With HSE06+D3, we obtain for Cr3B4 (space group Immm) a m_spin(Cr) of 2.22 μ_B.

In experiments on LaSe (Fm-3m), a = 6.048 Å (diffraction). With r2SCAN, we obtain for rock-salt LaSe (space group Fm-3m) a unit-cell parameter a of 6.106 Å.

Experimentally, GaBO3 (R-3c) has a = 4.566, c = 14.176 Å (100 K, diffraction). Calculations on calcite-type GaBO3 (space group R-3c) with PBEsol yield a unit-cell parameter a of 4.585 Å and a unit-cell edge length c of 14.177 Å.

Experimentally, Hf (P63/mmc) has a bulk modulus of 109 GPa (300 K). Calculations on hcp Hf (space group P63/mmc) with HSE06+D3 yield an incompressibility of 118 GPa.